DFT results

orthorhombic NiIrO$_{4}$ [Cmmm, no. 65] by DFT (r2SCAN) => average volume per atom 10.2 A^3/atom
triclinic Na$_{3}$Li(C$_{2}$O$_{4}$)$_{2}$ [P$\bar{1}$, no. 2] by r2SCAN+rVV10 => average volume per atom 10.8 A^3/atom
tetragonal BaSrCaH$_{4}$Cl$_{2}$ [I4mm, no. 107] by DFT (r2SCAN) => average volume per atom 18.8 A^3/atom
monoclinic NiPtO$_{3}$ [P2$_{1}$/c, no. 14] by r2SCAN+U => average volume per atom 10.2 A^3/atom
orthorhombic LiPaO$_{3}$ [C222$_{1}$, no. 20] by r2SCAN+rVV10 => average volume per atom 11.4 A^3/atom
LiCa7Mg16F48 [P2] by DFT (r2SCAN) => average volume per atom 12.9 A^3/atom
monoclinic Hf$_{12}$Ta$_{24}$CuC$_{30}$ [C2/m, no. 12], nonmagnetic calculation by DFT (r2SCAN) => average volume per atom 12.4 A^3/atom
orthorhombic Nd$_{2}$Ni$_{2}$Al [Immm, no. 71] by DFT (r2SCAN) => average volume per atom 20.0 A^3/atom
hexagonal scandium aluminate (ScAlO$_{3}$) [P6$_{3}$cm, no. 185] by DFT (r2SCAN) => average volume per atom 10.2 A^3/atom; vs expt.: ScAlO3 (Pnma): volume 9.30 Å³/atom (293 K, diffraction)
monoclinic Ca$_{2}$HgGa [P2$_{1}$/m, no. 11] by DFT (r2SCAN) => average volume per atom 26.8 A^3/atom
cubic CsGe [P$\bar{4}$3n, no. 218] by DFT (r2SCAN) => average volume per atom 40.8 A^3/atom; vs expt.: volume 39.77 Å³/atom (296 K, diffraction)
rhombohedral Ba$_{3}$Mo$_{2}$O$_{9}$ [R$\bar{3}$c, no. 167] by DFT (r2SCAN) => average volume per atom 14.7 A^3/atom
orthorhombic yttrium indium oxide (YInO$_{3}$) [Pnma, no. 62] by DFT (r2SCAN) => average volume per atom 12.9 A^3/atom; vs expt.: YInO3 (P63cm): volume 13.86 Å³/atom (diffraction)
monoclinic Sr$_{8}$SiBi$_{2}$Te$_{3}$ [C2, no. 5] by r2SCAN+rVV10 => average volume per atom 35.1 A^3/atom
tetragonal UMnPt$_{6}$ [P4/mmm, no. 123] by DFT (r2SCAN) => average volume per atom 16.4 A^3/atom
tetragonal Ta$_{4}$WC$_{4}$ [P4/nmm, no. 129] by DFT (r2SCAN) => average volume per atom 11.7 A^3/atom